{"formula": "rhombohedral perovskite CsGeCl3", "xc": "BLYP", "remark": "it relaxed far from the starting structure", "calculated bandgap energy [eV]": 2.9}
{"formula": "DyFeO3", "sg": "Pnma", "xc": "BLYP", "remark": "4f levels left out", "calculated bandgap energy [eV]": 0.5, "experiment": "DyFeO3 (Pnma): band gap 2.1 eV (nanostructure)"}